Relaxed structures from a DFT study of interstitial Mn in HfZrO4 (Cmmm)

They can include metastable forms and reference structures, such as a clean host or a free molecule. Learned potentials proposed many of the starting structures, and made any amorphous part.

A periodic cell (Hf24MnO96Zr24, charge +2, atomic moments summing to 4.7 μB), relaxed in r2SCAN:
145
Lattice="-13.71 0 0 -6.855 -6.8707 9.7154 -6.855 6.8707 9.7154" pbc="T T T"
Hf -13.658 -0.005 0.012
O -2.041 0.029 0.086
Zr -10.314 0 1.642
Zr -3.489 -0.023 1.623
O -15.811 0.003 3.211
Hf -13.728 0.027 3.23
O -8.942 0 3.234
O -4.785 -0.019 3.243
O -11.64 0.001 3.251
Hf -6.865 -0.014 3.26
O -10.273 -2.117 4.84
O -13.719 -1.319 4.84
O -10.311 2.101 4.843
Zr -13.705 -3.417 4.857
Zr -6.858 -3.434 4.859
O -17.137 -2.114 4.865
O -6.856 -1.322 4.865
Zr -17.135 -0.002 4.86
Zr -10.288 -0.019 4.857
O -13.682 1.334 4.876
O -6.843 1.322 4.854
O -3.461 2.105 4.86
O -15.097 3.406 6.391
Hf -10.224 3.352 6.439
O -8.193 3.399 6.445
Hf -17.145 -3.441 6.484
O -15.055 -3.446 6.468
O -12.363 -3.428 6.482
Hf -10.286 -3.394 6.452
O -8.205 -3.426 6.465
O -5.515 -3.444 6.486
O -15.788 -0.011 6.465
Hf -13.707 -0.042 6.452
O -11.63 -0.008 6.482
O -8.937 0.01 6.469
Hf -6.848 0.005 6.484
O -4.768 0.008 6.485
Hf -17.189 3.44 6.464
O -5.524 3.442 6.501
O -12.382 3.536 6.615
O -6.927 -5.558 8.096
O -13.721 -5.539 8.096
O -17.129 -4.765 8.096
O -10.239 -4.714 8.096
Zr -13.724 -3.42 8.096
Zr -6.869 -3.429 8.096
O -17.13 -2.116 8.096
O -10.284 -2.105 8.096
O -13.709 -1.331 8.096
O -6.864 -1.32 8.096
Zr -17.124 -0.007 8.096
Zr -10.269 -0.016 8.096
O -13.754 1.278 8.096
O -6.864 1.329 8.096
O -17.066 2.122 8.096
O -10.272 2.103 8.096
Zr -14.033 3.257 8.096
Zr -6.893 3.434 8.096
O -17.097 4.755 8.097
O -10.079 4.757 8.096
Mn -11.996 5.154 8.097
O -13.914 5.549 8.096
O -6.896 5.55 8.096
O -12.381 3.537 9.577
O -11.611 6.77 9.577
O -15.8 -6.834 9.747
O -19.225 -3.444 9.707
Hf -17.145 -3.441 9.709
O -15.055 -3.446 9.724
O -12.363 -3.428 9.71
Hf -10.286 -3.394 9.74
O -8.205 -3.425 9.727
Hf -20.558 0.005 9.709
O -18.478 0.008 9.707
O -15.788 -0.011 9.727
Hf -13.707 -0.042 9.74
O -11.63 -0.009 9.71
O -8.938 0.01 9.724
O -19.234 3.442 9.692
Hf -17.189 3.44 9.728
O -8.193 3.399 9.747
Hf -13.77 -6.787 9.754
O -15.097 3.406 9.801
Hf -10.223 3.351 9.754
O -20.532 -5.542 11.333
O -13.683 -5.537 11.349
O -17.149 -4.758 11.339
O -10.311 -4.77 11.316
Zr -20.568 -3.434 11.333
Zr -13.705 -3.417 11.336
O -17.137 -2.114 11.328
O -20.566 -1.322 11.328
Zr -17.135 -0.002 11.333
Zr -10.288 -0.019 11.335
O -20.553 1.321 11.339
O -13.681 1.333 11.316
O -17.171 2.105 11.333
O -10.31 2.101 11.349
Zr -13.647 3.458 11.338
O -10.303 4.739 11.313
O -17.162 4.754 11.341
O -20.541 5.551 11.341
O -13.69 5.567 11.313
O -10.274 -2.117 11.352
O -13.72 -1.319 11.352
Zr -20.534 3.435 11.358
O -19.208 -3.417 12.949
Hf -17.128 -3.422 12.932
O -12.353 -3.437 12.942
Hf -20.575 -0.014 12.932
O -18.495 -0.02 12.949
O -11.64 0.001 12.942
O -21.905 3.435 12.949
Hf -17.119 3.407 12.945
O -15.036 3.432 12.926
Hf -10.265 -3.463 12.963
O -21.891 -3.438 12.982
O -15.051 -3.436 12.959
O -22.653 0 12.959
O -15.811 0.003 12.982
Hf -13.729 0.027 12.962
O -19.208 3.434 12.966
Hf -10.273 3.449 12.976
O -12.352 3.454 12.958
Zr -20.503 -3.413 14.57
Zr -13.679 -3.436 14.551
O -17.158 -2.132 14.595
O -10.307 -2.116 14.567
O -20.545 -1.304 14.594
O -13.686 -1.32 14.567
Zr -17.2 -0.023 14.57
Zr -10.314 0 14.551
O -20.538 1.334 14.559
O -13.678 1.329 14.575
O -17.167 2.101 14.592
O -10.294 2.113 14.569
O -15.751 0.029 16.107
O -22.655 0.036 16.161
Hf -13.659 -0.005 16.18
O -11.614 -0.007 16.216
Hf -20.624 0.084 16.154
O -18.466 -0.101 16.331
Zr -23.954 0.001 17.811
Zr -16.814 0.178 17.812
O -25.324 -0.007 19.407

A periodic cell (Hf24MnO96Zr24, charge +4, atomic moments summing to 2.9 μB), relaxed in r2SCAN with forces of up to 0.11 eV/Å left:
145
Lattice="-13.71 0 0 -6.855 -6.8707 9.7154 -6.855 6.8707 9.7154" pbc="T T T"
Hf -13.659 -0.005 0.016
O -8.938 0.001 0.01
O -2.056 0.01 0.088
Zr -10.304 -0.015 1.647
Zr -3.441 -0.058 1.673
O -15.811 0.005 3.208
O -11.632 -0.005 3.246
O -8.936 0.019 3.234
O -4.776 -0.029 3.246
Hf -13.701 0.051 3.234
Hf -6.858 0.007 3.276
O -10.267 -2.132 4.833
O -13.725 -1.304 4.833
Zr -13.714 -3.399 4.861
Zr -6.845 -3.425 4.888
O -17.134 -2.121 4.865
O -6.858 -1.314 4.864
Zr -17.146 -0.01 4.888
Zr -10.278 -0.037 4.861
O -6.838 1.337 4.863
O -13.649 1.367 4.897
O -10.355 2.097 4.855
O -3.454 2.098 4.861
Hf -10.299 -3.394 6.45
Hf -13.693 -0.042 6.45
Hf -10.198 3.332 6.422
O -15.082 3.425 6.387
O -15.057 -3.459 6.467
Hf -17.143 -3.447 6.488
O -12.371 -3.406 6.481
O -8.216 -3.437 6.465
O -5.518 -3.443 6.495
O -15.776 0.002 6.465
O -11.621 -0.029 6.481
O -8.935 0.024 6.467
Hf -6.849 0.012 6.487
O -4.764 0.007 6.495
Hf -17.189 3.441 6.459
O -8.2 3.436 6.467
O -5.519 3.454 6.49
O -12.331 3.767 6.764
O -6.958 -5.563 8.096
O -13.708 -5.55 8.096
O -17.134 -4.774 8.096
O -10.296 -4.735 8.095
Zr -13.726 -3.415 8.096
Zr -6.885 -3.425 8.096
O -17.117 -2.119 8.096
O -10.269 -2.112 8.096
O -13.723 -1.323 8.096
O -6.875 -1.316 8.096
Zr -17.107 -0.01 8.096
Zr -10.266 -0.02 8.096
O -13.696 1.299 8.096
O -6.858 1.339 8.096
O -17.034 2.128 8.096
O -10.285 2.114 8.096
Zr -14.064 3.244 8.096
Zr -6.854 3.439 8.096
O -17.085 4.749 8.096
O -10.189 4.78 8.097
Mn -11.997 5.152 8.099
O -13.805 5.526 8.097
O -6.907 5.557 8.096
O -12.331 3.768 9.431
O -11.662 6.538 9.431
O -15.057 -3.459 9.725
O -19.228 -3.442 9.697
Hf -17.143 -3.447 9.704
O -12.371 -3.406 9.711
Hf -10.299 -3.394 9.741
O -8.216 -3.437 9.726
O -18.474 0.007 9.697
O -15.776 0.002 9.727
Hf -13.693 -0.042 9.742
O -11.621 -0.029 9.711
O -8.935 0.024 9.725
Hf -6.849 0.012 9.704
Hf -17.189 3.441 9.732
O -8.199 3.434 9.725
O -19.228 3.454 9.702
O -18.474 6.852 9.701
Hf -13.796 -6.767 9.77
Hf -10.197 3.331 9.77
O -15.082 3.424 9.804
O -20.539 -5.533 11.331
O -13.638 -5.532 11.338
O -17.155 -4.772 11.328
O -10.343 -4.803 11.295
Zr -20.556 -3.425 11.304
Zr -13.715 -3.398 11.331
O -17.134 -2.121 11.327
O -20.568 -1.314 11.327
Zr -17.146 -0.01 11.304
Zr -10.278 -0.037 11.331
O -20.548 1.337 11.328
O -13.648 1.367 11.295
O -17.163 2.098 11.331
O -10.354 2.096 11.338
O -10.292 4.724 11.324
O -13.701 5.582 11.324
O -10.267 -2.132 11.359
O -13.725 -1.303 11.359
Zr -20.543 3.451 11.362
Zr -13.697 3.493 11.389
O -17.152 4.742 11.355
O -20.551 5.564 11.355
O -19.216 -3.406 12.946
Hf -17.134 -3.442 12.915
O -12.361 -3.43 12.946
Hf -20.568 0.007 12.915
O -18.486 -0.03 12.945
O -11.631 -0.005 12.945
Hf -17.146 3.385 12.949
O -15.036 3.429 12.924
O -15.057 -3.453 12.957
Hf -10.291 -3.486 12.957
O -21.891 -3.441 12.984
O -22.645 0.018 12.957
O -15.811 0.006 12.984
Hf -13.701 0.051 12.958
O -21.911 3.417 12.95
O -19.216 3.44 12.962
Hf -10.279 3.428 12.992
O -12.361 3.465 12.961
Zr -20.551 -3.378 14.519
Zr -13.689 -3.42 14.545
Zr -17.151 -0.058 14.519
Zr -10.303 -0.015 14.545
O -17.148 -2.147 14.584
O -10.296 -2.129 14.552
O -20.554 -1.289 14.584
O -13.695 -1.307 14.552
O -20.493 1.339 14.57
O -13.684 1.337 14.576
O -17.199 2.068 14.612
O -10.299 2.099 14.579
O -15.766 0.011 16.103
Hf -20.649 0.103 16.137
O -22.648 0 16.183
Hf -13.659 -0.005 16.175
O -11.619 -0.019 16.205
O -18.517 -0.333 16.48
Zr -23.993 -0.003 17.811
Zr -16.785 0.191 17.811

A periodic cell (Hf24MnO96Zr24, charge -3), relaxed in r2SCAN with forces of up to 0.10 eV/Å left:
145
Lattice="-13.71 0 0 -6.855 -6.8707 9.7154 -6.855 6.8707 9.7154" pbc="T T T"
O -2.071 0.003 0.045
Zr -10.279 -0.069 1.618
Zr -3.43 -0.012 1.616
O -11.632 -0.002 3.231
O -8.938 -0.006 3.246
Hf -6.856 0.007 3.23
O -15.792 0.033 3.261
O -4.776 -0.001 3.257
Hf -13.716 0.116 3.294
O -10.291 2.066 4.828
Zr -13.696 -3.395 4.861
Zr -6.865 -3.434 4.87
O -10.288 -2.15 4.859
O -3.435 -2.107 4.858
O -13.716 -1.28 4.86
O -6.858 -1.323 4.858
Zr -17.14 0.004 4.872
Zr -10.309 -0.035 4.86
O -6.842 1.325 4.87
O -13.669 1.383 4.889
O -17.13 2.113 4.873
Hf -10.201 3.507 6.375
Hf -10.284 -3.51 6.479
Hf -17.142 -3.437 6.467
O -15.065 -3.414 6.458
O -12.368 -3.418 6.489
O -8.198 -3.434 6.487
O -5.514 -3.424 6.492
O -15.804 0.006 6.487
O -11.633 -0.012 6.488
O -8.937 -0.016 6.459
Hf -6.861 0.006 6.468
O -4.778 -0.007 6.492
Hf -13.718 0.078 6.481
Hf -17.091 3.439 6.482
O -5.477 3.436 6.471
O -15.041 3.465 6.475
O -8.129 3.477 6.497
O -12.25 3.181 6.62
O -13.819 -5.524 8.096
O -6.872 -5.537 8.104
O -17.141 -4.766 8.08
O -10.22 -4.74 8.131
Zr -13.724 -3.446 8.092
Zr -6.858 -3.429 8.13
O -17.128 -2.115 8.088
O -10.266 -2.112 8.097
O -13.735 -1.317 8.096
O -6.875 -1.316 8.088
Zr -17.144 -0.002 8.131
Zr -10.277 0.014 8.092
O -13.781 1.31 8.132
O -6.861 1.335 8.081
O -17.131 2.107 8.104
O -10.183 2.093 8.097
Zr -13.697 3.468 8.092
Zr -6.82 3.453 8.094
O -17.151 4.746 8.115
O -6.852 5.565 8.116
O -10.377 4.742 8.211
O -13.623 5.57 8.212
Hf -20.584 -6.848 9.745
Hf -13.717 -6.788 9.701
O -19.204 -3.417 9.717
Hf -17.121 -3.445 9.698
O -15.037 -3.425 9.732
O -12.337 -3.449 9.683
Hf -10.252 -3.425 9.708
O -18.508 -0.015 9.717
Hf -13.749 -0.004 9.71
O -11.665 0.019 9.684
O -8.964 -0.006 9.732
Hf -6.879 0.013 9.7
Hf -17.128 3.417 9.744
Hf -10.287 3.358 9.701
O -19.213 3.463 9.735
O -8.195 3.48 9.707
O -18.499 6.848 9.734
O -15.808 6.831 9.708
O -11.639 -6.804 9.769
O -8.176 -3.408 9.751
O -15.826 -0.023 9.751
O -15.077 3.44 9.759
O -12.363 3.375 9.77
O -20.538 -5.501 11.342
O -17.113 -4.821 11.255
O -10.26 -4.751 11.346
Zr -13.634 -3.42 11.334
O -17.112 -2.155 11.317
O -20.6 -1.276 11.318
Zr -10.367 -0.01 11.334
O -13.743 1.322 11.346
O -20.6 1.39 11.255
O -17.173 2.07 11.342
Zr -20.582 3.511 11.333
Zr -13.72 3.453 11.332
O -10.279 4.751 11.347
O -13.724 5.561 11.347
O -13.681 -5.537 11.355
Zr -20.542 -3.379 11.409
O -10.284 -2.107 11.352
O -13.719 -1.323 11.352
Zr -17.168 -0.05 11.409
O -10.321 2.107 11.356
O -17.139 4.717 11.369
O -20.577 5.594 11.367
Hf -17.059 -3.554 12.898
O -14.967 -3.587 12.891
Hf -20.653 0.125 12.9
O -22.746 0.158 12.892
O -19.229 3.442 12.947
Hf -10.294 3.435 12.945
O -21.865 -3.423 12.967
O -12.314 -3.416 12.966
Hf -10.196 -3.449 12.962
O -19.137 -3.342 12.969
O -18.574 -0.087 12.969
O -15.847 -0.009 12.968
Hf -13.806 0.019 12.963
O -11.688 -0.014 12.966
Hf -17.147 3.328 13.007
O -21.92 3.446 12.962
O -15.068 3.409 12.976
O -12.373 3.442 12.972
O -16.68 -2.227 14.344
O -21.035 -1.203 14.343
O -20.565 1.374 14.545
Zr -13.683 -3.418 14.559
O -10.282 -2.11 14.573
O -13.719 -1.32 14.573
Zr -10.319 -0.012 14.559
O -13.729 1.327 14.589
O -17.189 2.058 14.604
O -10.307 2.115 14.585
Zr -20.37 -3.124 14.699
Zr -17.34 -0.304 14.699
Hf -20.655 -0.069 16.091
O -22.728 -0.036 16.213
O -15.817 -0.026 16.191
Hf -13.766 0.001 16.199
O -11.67 0.004 16.186
O -18.606 0.256 16.336
Mn -18.856 -1.717 16.598
Zr -24.037 -0.013 17.81
Zr -17.158 -0.026 17.809

A periodic cell (Hf24MnO96Zr24, charge -2, atomic moments summing to 1.1 μB), relaxed in r2SCAN:
145
Lattice="-13.71 0 0 -6.855 -6.8707 9.7154 -6.855 6.8707 9.7154" pbc="T T T"
Hf -13.714 0.02 0.029
O -2.062 0.024 0.063
Zr -10.275 -0.063 1.618
Zr -3.428 -0.004 1.635
O -11.626 -0.005 3.234
O -8.933 -0.011 3.242
Hf -6.853 0 3.23
O -15.788 0.03 3.262
O -4.773 0.002 3.261
Hf -13.707 0.098 3.283
O -10.285 2.061 4.826
Zr -13.697 -3.4 4.859
Zr -6.859 -3.44 4.877
O -10.282 -2.149 4.857
O -3.428 -2.107 4.856
O -13.711 -1.287 4.857
O -6.855 -1.328 4.856
Zr -17.134 0.005 4.878
Zr -10.296 -0.036 4.859
O -6.836 1.319 4.865
O -13.682 1.376 4.887
O -17.122 2.116 4.877
Hf -10.2 3.467 6.384
Hf -10.282 -3.485 6.479
Hf -17.138 -3.436 6.467
O -15.06 -3.425 6.463
O -12.364 -3.425 6.485
O -8.195 -3.434 6.488
O -5.509 -3.429 6.494
O -15.798 -0.001 6.489
Hf -13.711 0.05 6.479
O -11.629 -0.01 6.485
O -8.933 -0.01 6.463
Hf -6.855 0.001 6.468
O -4.774 -0.006 6.494
Hf -17.1 3.446 6.485
O -5.475 3.441 6.476
O -15.031 3.486 6.479
O -8.133 3.451 6.486
O -12.288 3.215 6.579
O -13.787 -5.545 8.091
O -6.873 -5.543 8.102
O -17.137 -4.768 8.082
O -10.219 -4.722 8.134
Zr -13.718 -3.453 8.092
Zr -6.855 -3.432 8.127
O -17.125 -2.117 8.09
O -10.265 -2.104 8.093
O -13.727 -1.331 8.093
O -6.868 -1.319 8.09
Zr -17.137 -0.004 8.127
Zr -10.274 0.017 8.092
O -13.772 1.287 8.134
O -6.856 1.332 8.082
O -17.119 2.108 8.102
O -10.206 2.109 8.093
Zr -13.726 3.405 8.131
Zr -6.827 3.446 8.095
O -17.137 4.746 8.119
O -6.857 5.56 8.119
O -10.292 4.765 8.162
O -13.699 5.541 8.163
Hf -13.713 -6.827 9.699
O -19.203 -3.423 9.719
Hf -17.12 -3.448 9.698
O -15.035 -3.435 9.727
O -12.335 -3.445 9.687
Hf -10.252 -3.406 9.719
O -18.5 -0.012 9.719
Hf -13.74 -0.029 9.719
O -11.657 0.009 9.687
O -8.957 -0.001 9.727
Hf -6.872 0.012 9.699
Hf -17.134 3.414 9.744
Hf -10.28 3.392 9.699
O -19.212 3.458 9.728
O -8.193 3.473 9.71
O -18.491 6.848 9.728
O -15.8 6.834 9.711
O -11.631 -6.821 9.76
O -8.173 -3.406 9.754
O -15.819 -0.03 9.754
O -15.076 3.413 9.778
O -12.362 3.387 9.761
O -13.685 -5.553 11.338
O -20.527 -5.505 11.344
O -17.116 -4.819 11.261
O -10.264 -4.745 11.343
Zr -13.641 -3.439 11.331
O -17.117 -2.154 11.321
O -20.586 -1.282 11.321
Zr -10.351 0.004 11.331
O -13.729 1.31 11.343
O -20.588 1.382 11.261
O -17.175 2.069 11.344
O -10.307 2.119 11.339
Zr -20.574 3.498 11.334
O -10.28 4.759 11.342
O -13.713 5.548 11.342
Zr -20.535 -3.387 11.395
O -10.274 -2.098 11.358
O -13.719 -1.336 11.358
Zr -17.167 -0.049 11.394
Zr -13.71 3.44 11.351
O -17.135 4.717 11.367
O -20.569 5.589 11.367
O -14.974 -3.577 12.9
Hf -17.062 -3.544 12.902
O -22.729 0.142 12.9
Hf -20.64 0.108 12.903
O -19.223 3.439 12.95
Hf -10.285 3.436 12.946
O -21.864 -3.437 12.973
O -19.152 -3.356 12.989
O -12.314 -3.428 12.961
Hf -10.207 -3.448 12.964
O -18.55 -0.079 12.988
O -15.839 0.001 12.974
Hf -13.786 0.013 12.964
O -11.678 -0.007 12.961
Hf -17.141 3.338 12.998
O -21.915 3.446 12.958
O -15.06 3.406 12.977
O -12.365 3.434 12.976
O -16.747 -2.221 14.366
O -20.959 -1.215 14.366
O -20.562 1.373 14.543
Zr -13.677 -3.43 14.558
O -23.985 -2.107 14.572
O -13.718 -1.328 14.573
Zr -10.316 -0.005 14.558
O -13.726 1.32 14.593
O -17.167 2.059 14.603
O -10.303 2.117 14.58
Zr -20.432 -3.212 14.664
Zr -17.27 -0.223 14.663
Hf -20.649 -0.035 16.1
O -22.715 -0.015 16.202
O -15.817 -0.049 16.194
Hf -13.748 -0.01 16.201
O -11.662 -0.007 16.191
O -18.56 0.217 16.294
Mn -18.85 -1.719 16.724
Zr -24.02 -0.011 17.811
Zr -17.121 0.03 17.847

A periodic cell (Hf12MnO48Zr12, charge +1, atomic moments summing to 3.8 μB), relaxed in r2SCAN with forces of up to 0.29 eV/Å left:
73
Lattice="6.855 -6.8707 0 -6.855 -6.8707 0 0 0 -9.7154" pbc="T T T"
Hf 3.367 -10.332 -9.714
O -2.091 -6.887 -9.714
Hf 3.469 -3.657 -9.71
O -1.407 -3.43 -9.713
O -3.514 -9.006 -8.18
O 0.018 -1.315 -8.182
Zr -0.02 -10.274 -8.085
O 3.373 -9.002 -8.114
O -0.015 -8.189 -8.115
Zr -3.405 -6.857 -8.085
Zr 3.373 -6.916 -8.084
O -0.066 -5.561 -8.086
O -3.435 -4.757 -8.091
Zr -0.096 -3.47 -8.084
O -0.069 -12.388 -8.037
O 3.428 -4.804 -8.031
O -1.394 -10.259 -6.49
O 1.306 -10.311 -6.475
Hf 3.381 -10.307 -6.47
O -4.802 -6.883 -6.513
O -2.112 -6.891 -6.47
Hf -0.028 -6.885 -6.472
O 2.05 -6.881 -6.474
O 4.751 -6.929 -6.491
O -1.386 -3.429 -6.467
O 1.301 -3.434 -6.51
Hf 3.382 -3.406 -6.49
Hf -0.026 -0.043 -6.495
O -0.034 -12.449 -4.867
Zr -0.063 -10.335 -4.87
O -3.505 -8.977 -4.866
O 3.378 -8.976 -4.876
O -0.023 -8.215 -4.875
Zr -3.502 -6.867 -4.873
Zr 3.42 -6.854 -4.87
O -0.013 -5.559 -4.867
O -3.486 -4.76 -4.866
O 3.392 -4.741 -4.866
Zr 0.003 -3.454 -4.869
O 0.008 -1.342 -4.867
O 1.299 -10.305 -3.257
Hf 3.366 -10.277 -3.27
O -2.094 -6.888 -3.296
Hf -0.006 -6.908 -3.274
O 2.059 -6.88 -3.256
O -1.406 -3.432 -3.295
Hf -0.017 -0.031 -3.253
O -1.4 -10.262 -3.246
O -4.786 -6.878 -3.208
O 4.757 -6.93 -3.247
O 1.288 -3.444 -3.204
Hf 3.375 -3.417 -3.247
O -0.066 -12.393 -1.693
Zr -3.33 -6.8 -1.661
O -0.102 -5.584 -1.655
O 3.428 -4.795 -1.692
O -3.408 -4.737 -1.653
Zr -0.162 -3.519 -1.662
Zr -0.032 -10.279 -1.646
O -3.511 -8.978 -1.568
O 3.38 -8.996 -1.619
O -0.021 -8.192 -1.617
Zr 3.393 -6.914 -1.646
O 0.006 -1.338 -1.566
Mn 1.673 -1.734 -0.282
Hf -0.112 -13.541 -0.005
O -1.354 -10.368 -0.005
O 1.306 -10.341 -0.013
Hf -0.008 -6.858 -0.002
O 2.052 -6.844 -0.014
O 4.71 -6.82 -0.004
O -4.798 -6.667 -0.014
O 1.301 -3.667 -0.011

A periodic cell (Hf12MnO48Zr12, charge +1, atomic moments summing to 3.8 μB), relaxed in r2SCAN with forces of up to 0.15 eV/Å left:
73
Lattice="6.855 -6.8707 0 -6.855 -6.8707 0 0 0 -9.7154" pbc="T T T"
O 1.289 -10.313 -9.658
O 2.064 -6.901 -9.654
O -0.105 -12.468 -8.115
Zr -0.196 -10.399 -8.113
O -3.463 -9.004 -8.088
O 3.426 -8.992 -8.07
O -0.091 -8.208 -8.066
Zr -3.462 -6.918 -8.108
Zr 3.558 -6.794 -8.125
O -0.057 -5.532 -8.143
O -3.44 -4.803 -8.141
O 3.447 -4.742 -8.113
Zr -0.04 -3.417 -8.109
O -0.037 -1.333 -8.088
Mn 1.667 -8.622 -7.103
O 1.324 -10.494 -6.473
O -4.809 -6.871 -6.482
Hf 6.841 -6.872 -6.468
O -2.153 -6.829 -6.463
Hf -0.124 -6.691 -6.46
O 2.031 -6.74 -6.486
O -1.351 -3.509 -6.465
O 1.306 -3.467 -6.482
Hf 3.367 -3.46 -6.463
O -1.408 -10.318 -6.441
O 4.757 -6.891 -6.448
Hf -3.381 -3.654 -6.449
O -3.482 -9.014 -4.857
O 3.352 -9.024 -4.927
O 0.005 -8.189 -4.932
O -0.026 -1.325 -4.861
O -0.045 -12.433 -4.846
Zr -0.067 -10.329 -4.833
Zr -3.493 -6.929 -4.835
Zr 3.416 -6.888 -4.84
O -0.073 -5.527 -4.792
O -3.43 -4.815 -4.786
O 3.393 -4.78 -4.849
Zr -0.01 -3.412 -4.835
O 2.041 -6.905 -3.255
O -1.379 -10.316 -3.224
O 1.309 -10.304 -3.25
Hf 3.388 -10.289 -3.238
O -4.816 -6.893 -3.227
O -2.114 -6.936 -3.242
Hf -0.037 -6.924 -3.246
O 4.726 -6.897 -3.225
Hf 6.813 -6.88 -3.227
Hf 3.39 -3.465 -3.228
O -1.389 -3.401 -3.24
O 1.311 -3.447 -3.227
O -0.006 -12.435 -1.617
Zr 0.002 -10.326 -1.609
O -3.475 -8.993 -1.631
O 3.357 -8.994 -1.611
O -0.008 -8.215 -1.612
Zr -3.447 -6.877 -1.627
Zr 3.344 -6.885 -1.616
O -0.035 -5.578 -1.628
O -3.468 -4.763 -1.626
O 3.355 -4.777 -1.615
Zr -0.055 -3.46 -1.625
O -0.029 -1.345 -1.627
O -1.414 -10.333 -0.06
O 4.763 -6.879 -0.062
Hf 3.381 -10.325 -0.009
O -4.798 -6.896 -0.002
O -2.109 -6.911 -0.004
Hf -0.029 -6.88 -0.014
O -1.395 -3.427 -0.004
O 1.298 -3.44 -0.003
Hf 3.363 -3.42 -0.027
Hf -0.007 -0.039 -0.022

A periodic cell (Hf12MnO48Zr12, atomic moments summing to 3 μB), relaxed in r2SCAN with forces of up to 0.23 eV/Å left:
73
Lattice="6.855 -6.8707 0 -6.855 -6.8707 0 0 0 -9.7154" pbc="T T T"
O -1.348 -10.356 -9.699
O -4.754 -6.879 -9.698
O -2.06 -6.908 -9.713
Hf 0.022 -6.891 -9.709
O 4.794 -6.899 -9.7
Hf -3.422 -3.478 -9.714
O -1.351 -3.459 -9.705
O 1.356 -3.5 -9.684
Hf 3.416 -3.478 -9.707
Hf 0.028 -0.029 -9.708
O 0.017 -12.447 -8.093
Zr 0.019 -10.338 -8.096
O -3.42 -9.018 -8.096
O 3.404 -9.023 -8.099
O 0.035 -8.22 -8.09
Zr -3.404 -6.91 -8.101
Zr 3.424 -6.907 -8.095
O -0.003 -5.582 -8.093
O -3.407 -4.796 -8.1
O 3.436 -4.8 -8.093
Zr 0.005 -3.466 -8.1
O 0.016 -1.354 -8.095
O -1.348 -10.351 -6.49
O 1.351 -10.396 -6.473
O -4.757 -6.885 -6.491
O -2.067 -6.894 -6.466
Hf 0.01 -6.887 -6.475
O 2.093 -6.851 -6.469
O 4.793 -6.899 -6.492
Hf -3.424 -3.488 -6.481
O -1.347 -3.482 -6.471
O 1.351 -3.493 -6.492
Hf 3.423 -3.473 -6.485
Hf 0.02 -0.035 -6.486
Zr -0.026 -10.4 -4.877
O -3.462 -9.022 -4.881
O 3.388 -8.972 -4.929
O 0.053 -8.286 -4.938
Zr -3.443 -6.913 -4.875
Zr 3.476 -6.861 -4.875
Zr 0.012 -3.469 -4.867
O 0.064 -1.346 -4.888
O 0.002 -12.472 -4.844
O -0.037 -5.631 -4.77
O -3.399 -4.76 -4.802
O 3.446 -4.778 -4.846
O -2.059 -7.143 -3.266
O -1.369 -3.16 -3.272
O -1.355 -10.31 -3.244
O 1.307 -10.28 -3.238
Hf 3.347 -10.142 -3.245
Hf 0.12 -7.159 -3.243
O 2.144 -6.962 -3.24
O -4.752 -6.879 -3.24
O 4.803 -6.928 -3.242
O 1.343 -3.486 -3.244
Hf 3.412 -3.429 -3.237
Hf 0.03 -0.094 -3.24
Mn -1.579 -5.169 -3.054
O -0.009 -5.636 -1.681
O -3.375 -4.763 -1.687
O -0.004 -12.468 -1.636
Zr -0.035 -10.397 -1.603
O -3.457 -9.032 -1.596
O 3.395 -8.976 -1.56
Zr -3.419 -6.922 -1.611
Zr 3.486 -6.863 -1.605
O 3.449 -4.782 -1.634
Zr 0.005 -3.452 -1.61
O 0.059 -1.332 -1.59
O 0.036 -8.285 -1.542
O 1.35 -10.395 -0.01
O 2.098 -6.855 -0.009

A periodic cell (Hf12MnO48Zr12, atomic moments summing to 3 μB), relaxed in r2SCAN with forces of up to 0.20 eV/Å left:
73
Lattice="6.855 -6.8707 0 -6.855 -6.8707 0 0 0 -9.7154" pbc="T T T"
O -0.023 -12.342 -8.229
Zr 0.04 -10.232 -8.158
Zr -3.403 -6.852 -8.155
Zr 3.388 -6.901 -8.157
O -0.054 -5.564 -8.179
O 3.48 -4.789 -8.204
O -3.394 -4.749 -8.163
O -3.456 -9.002 -8.078
O 3.418 -8.988 -8.126
O 0.014 -8.166 -8.123
Zr 0.009 -3.438 -8.146
O 0.027 -1.249 -8.057
Hf -0.117 -13.45 -6.522
O -1.297 -10.366 -6.523
O 1.368 -10.335 -6.521
O -2.087 -6.882 -6.523
Hf -0.012 -6.791 -6.522
O 2.068 -6.84 -6.521
O 4.722 -6.796 -6.522
O -4.778 -6.673 -6.518
O 1.394 -3.78 -6.516
Hf 3.512 -3.611 -6.519
Hf -3.398 -3.464 -6.522
O -1.336 -3.43 -6.522
Mn 1.463 -1.76 -6.547
O -3.447 -9.003 -4.962
O 0.031 -1.249 -4.992
Zr 0.038 -10.234 -4.886
O 3.419 -8.988 -4.918
O 0.012 -8.165 -4.921
Zr -3.398 -6.852 -4.888
Zr 3.39 -6.902 -4.886
O -0.054 -5.562 -4.866
O -3.39 -4.751 -4.881
Zr 0.01 -3.432 -4.9
O -0.029 -12.344 -4.816
O 3.481 -4.79 -4.837
Hf -3.418 -10.283 -3.281
O 1.361 -10.282 -3.272
O -1.336 -10.239 -3.287
O -4.776 -6.875 -3.298
O -2.09 -6.889 -3.266
Hf -0.008 -6.866 -3.274
O 2.076 -6.867 -3.269
O 4.772 -6.915 -3.291
Hf -3.406 -3.422 -3.277
O -1.347 -3.396 -3.256
O 1.364 -3.418 -3.283
Hf -0.003 -0.012 -3.285
O -0.017 -12.422 -1.664
Zr -0.002 -10.305 -1.665
O -3.438 -8.97 -1.664
O 3.423 -8.968 -1.666
O -0.002 -8.193 -1.665
Zr -3.449 -6.861 -1.661
Zr 3.443 -6.86 -1.665
O -0.003 -5.543 -1.664
O -3.429 -4.752 -1.664
O 3.463 -4.744 -1.663
Zr 0.002 -3.432 -1.665
O 0.019 -1.313 -1.664
O 1.36 -10.279 -0.059
O -2.091 -6.889 -0.061
Hf -0.009 -6.87 -0.054
O 2.075 -6.865 -0.059
Hf -3.406 -3.42 -0.055
O -1.348 -3.394 -0.074
Hf -3.421 -10.283 -0.045
O -1.337 -10.242 -0.041
O -4.779 -6.874 -0.032
O 4.771 -6.916 -0.037
O 1.362 -3.424 -0.048
Hf -0.006 -0.012 -0.044
